Simulation summary

Calculations on Cs3CoBr5 (I4/mcm) with PBEsol yield a net magnetization of 0.33 μ_B/atom.
With PET-OMAD-S (machine-learned potential), we obtain for CrWO6 (Cmm2, No. 35) ([010]–[001] shear strain: +3.6%) an energy difference ΔE with respect to the unstrained lattice of 2.491 meV/atom and a τ of 1.711 GPa.
Calculations on PdNiLi4As4 (C2/m, No. 12) ((001) biaxial strain, ε = -0.5%) with PET-OMAD-S (machine-learned potential) yield an energy difference ΔE with respect to the unstrained lattice of 0.340 meV/atom and an average of the two in-plane principal stresses (tension taken as positive) of -0.641 GPa.
In the lab, unstrained Sb2Se3 (Pnma) shows a volume of 27.09 Å³/atom (diffraction). Calculations on Sb2Se3 (Pnma, No. 62) ((100) biaxial strain, ε = +1.5%) with PET-OMat-S+D3(BJ) (machine-learned potential) yield an atomic volume of 26.9 Å³/atom.
Calculations on AlGa2InSb4 (Pmm2, No. 25) with PET-OMat-S (machine-learned potential) yield an atomic volume of 31.6 Å³/atom.
Calculations on Ti3ZrGe4Si4 (C2, No. 5) (+1% axial strain in the [001] direction) with r²SCAN yield a longest Ti–neighbour distance in the first coordination sphere of 3.344 Å and a strain averaged over the two transverse directions of -0.210 %.
With PBEsol, we obtain for SrAl2TiO6 (R32) a hole effective mass (harmonic mean over directions) of 1.341 m0.
With PBE, we obtain for ScBiAl2O6 (R3) (on the lattice of ScInAl2O6) a calculated band gap of 3.03 eV.
With PBE, we obtain for TiTe (Fm-3m) (remark: not the ground state) a mass per unit volume of 6.310 g/cm3, an average nearest-neighbor distance ⟨dNN⟩ of 2.847 Å, an a-axis length of 5.695 Å and a minimum distance from Ti to any other atom of 2.847 Å.
As measured, GaInO3 (β-Ga2O3 type, C2/m) has a band gap of 3.3 eV (approximate). Calculations on GaInO3 (P63/mmc, No. 194) with PBE yield a calculated minimum direct band gap of 1.522 eV.
With r²SCAN+D3(BJ), we obtain for PbHgTe2 (R3m) (+2.4% biaxial strain in the (0001) plane) an atomic volume of 39.2 Å³/atom.
Calculations on TaO2Br (P4/mmm, No. 123) with LDA yield a calculated minimum direct band gap of 2.011 eV.
Experiment gives AlSb (F-43m) a volume of 28.86 Å³/atom (diffraction). Calculations on AlSb with WC yield an atomic volume of 29.2 Å³/atom.
Calculations on ZrTi2S6 (P-3m1, No. 164) with MACE-MPA-0+D3(BJ) (machine-learned potential) yield an E_form of -1.45 eV/atom.
With PBE+U, we obtain for Mn2SrNaF7 (Imma, No. 74) an a-axis length of 7.648 Å, a lattice constant b of 7.882 Å and a c lattice constant of 10.90 Å.
With PBE, we obtain for SiGe (Cm) (+3% shear strain between [010] and [001]) a calculated minimum direct band gap of 0.885 eV.
With PBE, we obtain for a sheet of Sc3SbSe6 (remark: doubtful) an electron affinity of 5.22 eV.
Calculations on high-temperature Ir2LaSi2 (-1% axial strain in the [001] direction) with PBEsol yield an energy difference ΔE with respect to the unstrained lattice of 1.105 meV/atom and a uniaxial stress (tension positive) of -1.876 GPa.
Experiment gives unstrained Fe2BaP2O8 (R-3) an ordered moment of 5 μB (for Fe, powder neutron diffraction). Calculations on Fe2BaP2O8 (P-1, No. 2) (+2.4% axial strain in the [010] direction) with revTPSS yield a maximum site-projected spin moment of 3.572 μB.
With MACE-MPA-0 (machine-learned potential), we obtain for CrHgSr2S4 (P4/mmm, No. 123) an atomic volume of 29.0 Å³/atom.
Calculations on Sn3CGe2 (I-4m2, No. 119) ((001) biaxial strain, ε = +0.75%) with PBE yield a lattice strain Δd/d0 of the (001) planes of -0.695 %.
With PET-OMat-S (machine-learned potential), we obtain for Al3ZrHfC4 (P-6m2, No. 187) an E_form of -0.53 eV/atom.
With PBEsol, we obtain for FeMn (P4/mmm, No. 123) ((100) biaxial strain, ε = -3%) (remark: doubtful) a c lattice constant of 3.326 Å, a mass per unit volume of 9.510 g/cm3, an average nearest-neighbor distance ⟨dNN⟩ of 2.352 Å, a min. Mn–1NN distance of 2.352 Å, a longest Mn–neighbour distance in the first coordination sphere of 2.473 Å and a lattice strain Δd/d0 of the (100) planes of 1.976 %.
Calculations on Li2SbNbO6 (R-3, No. 148) with PW91 yield a conduction-band effective mass of 0.70 m0.